We ran r2SCAN meta-GGA on InCsBr<sub>2</sub> (Amm2, #38) and found that its energy of formation is -1.36 eV/atom.

When BaMnFeOSe2 (P21/m) (transition: Néel) is calculated with PBE+U linear response, Monte Carlo, the Néel temperature by linear response is 186 K.

When Li2Mn2O5 (P-1) is calculated with r2SCAN meta-GGA, the largest atomic moment is 2.57 μB and the lead of parallel spins over the best other order is -4 meV per magnetic atom.

When NdTeBr (Pmmn) is calculated with DFT (PBE) (remark: 4f levels left out), the theoretical least direct gap is 1.67 eV.

We ran r2SCAN+rVV10 on PaTl<sub>3</sub>Se<sub>4</sub> (P2/c, #13) and found that its density is 7.75 g/cm³, its energy above competing phases is -43 meV/atom and its cohesive energy is 4.05 eV/atom.

When NaPt2InO6 (R3) is calculated with r2SCAN+rVV10, the energy of formation is -1.14 eV/atom.

We ran r2SCAN meta-GGA on SZO (Pnma, #62) and found that its net moment is 0.00 μB/atom.

When Ra<sub>3</sub>AsAtI<sub>2</sub> (Pmmm, #47) is calculated with r2SCAN meta-GGA, the volume is 52.2 Å³/atom.

When CuBe4Al (F-43m) is calculated with r2SCAN meta-GGA, the energy of formation is -0.09 eV/atom.

We ran r2SCAN meta-GGA on Rh<sub>9</sub>Mn<sub>4</sub>Nd<sub>3</sub>B<sub>2</sub> (P6/mmm, #191) (remark: 4f levels left out) and found that its theoretical band gap is 0.00 eV.

We ran r2SCAN meta-GGA on InPd<sub>2</sub> (I4/mmm, #139) and found that its density is 10.97 g/cm³, its cohesive energy is 4.03 eV/atom and its states at Fermi level is 0.369 per eV per atom.

We ran r2SCAN meta-GGA on AuLaS<sub>2</sub> (P6<sub>3</sub>/mmc, #194) and found that its net moment is 0.00 μB/atom.

When AgBiSCl2 (Cmcm) is calculated with r2SCAN+rVV10, the density is 5.89 g/cm³, the energy above competing phases is -25 meV/atom and the cohesive energy is 3.09 eV/atom.

When Ac<sub>2</sub>GeBr<sub>2</sub> (R-3m, #166) is calculated with r2SCAN+rVV10, the net moment is 0.00 μB/atom.

We ran r2SCAN meta-GGA on LiAgIn2Se4 (I-4) and found that its volume is 27.2 Å³/atom.

When V<sub>2</sub>LiHO<sub>2</sub> (P-3m1, #164) is calculated with r2SCAN meta-GGA, the density is 5.00 g/cm³, the energy above competing phases is -26 meV/atom, the cohesive energy is 4.99 eV/atom and the states at Fermi level is 0.13 per eV per atom.

We ran DFT (PBE) on germania (P-3m1, #164) and found that its volume is 13.7 Å³/atom. In the lab, GeO2 (P42/mnm) shows a volume of 9.22 Å³/atom (diffraction).

When CdPbF<sub>6</sub> (R-3, #148) is calculated with HSE06 hybrid DFT, the theoretical least direct gap is 4.33 eV.

We ran r2SCAN meta-GGA on Rh3CdPbS2 (R-3m) and found that its density is 8.93 g/cm³, its energy above competing phases is -1 meV/atom, its cohesive energy is 4.20 eV/atom and its states at Fermi level is 0.46 per eV per atom.

When calcium metatantalate (P-31m, #162) is calculated with DFT (PBE), the volume is 13.7 Å³/atom. In the lab, CaTa2O6 (Pnma) shows a volume of 12.41 Å³/atom (diffraction).

We ran DFT (PBE) on Hf2Ir2Sn (P-3m1) and found that its density is 14.05 g/cm³, its cohesive energy is 6.87 eV/atom and its states at Fermi level is 0.22 per eV per atom.

We ran r2SCAN+rVV10 on Al<sub>2</sub>Li<sub>2</sub>SeSCl<sub>4</sub> (P-1, #2) and found that its energy of formation is -1.68 eV/atom.

When Sc2GeF8 (Cmm2) is calculated with r2SCAN+rVV10, the net moment is 0.00 μB/atom.

When Re<sub>2</sub>TaTe<sub>3</sub> (Pm, #6) is calculated with r2SCAN+rVV10, the theoretical least direct gap is 0.43 eV.